DFT results

Q: What does rev-vdW-DF2 give for Mo6ZnSi in #200?
A: The N(E) within ~0.2 eV of E_F is 0.446 states/eV per atom.

Q: What does PBE0 give for BeCdSe2 in #8 (-2.25% biaxial strain parallel to (010))?
A: The calculated electronic band gap is 3.40 eV.

Task: estimate the r²SCAN result for Rb2NaRhI5Br in #8.
Answer: average high-frequency dielectric constant 3.641 and n_avg (long-wavelength limit, mean over directions) 1.908

Q: What does r²SCAN give for Sr2CuO3 in Immm (+1% biaxial strain in the (010) plane)?
A: The lattice parameter a is 3.545 Å, the b is 3.904 Å, the cell parameter along the c axis is 12.71 Å, the density is 5.413 g/cm3, the mean nearest-neighbor separation is 2.148 Å and the smallest first-neighbour distance of copper is 1.952 Å.
Experimentally, Sr2CuO3 (orthorhombic chain cuprate, Immm) has a = 12.72, b = 3.904, c = 3.496 Å (powder X-ray diffraction, on the paper's own axes).

Task: estimate the PET-OMat-S (machine-learned potential) result for AcInSe2 in #166 (remark: without LO-TO splitting).
Answer: top zone-centre optical mode 132 1/cm

Task: estimate the rVV10 result for ZrTiTe4 in #10 ([010]–[100] shear strain: +3.6%).
Answer: min. optical phonon freq. at Γ (imag. as negative) 68.14 1/cm

Q: What does LDA give for In2Al2PAs3 in #115?
A: The calculated smallest valence-to-conduction band gap at the same k-point is 0.890 eV.

Q: What does MACE-MPA-0 (machine-learned potential) give for In2BiSbO8 in #71?
A: The volume per atom is 13.4 Å³/atom.

Q: What does LDA give for CsRbK4Te2H2 in #139 (uniaxial strain ε = -4.5% along [110])?
A: The energy relative to the unstrained structure is 6.931 meV/atom and the uniaxial tensile stress (negative in compression) is -1.649 GPa.

Task: estimate the MACE-MPA-0 (machine-learned potential) result for FeCo2Mg4 in #139.
Answer: K_0 66 GPa

Task: estimate the PET-OMat-S (machine-learned potential) result for Ti2Al in #194.
Answer: min. optical phonon freq. at Γ (imag. as negative) 95.36 1/cm

Q: What does HSE06+D3(BJ) give for BiRhCl6 in #5?
A: The volume per atom is 25.9 Å³/atom.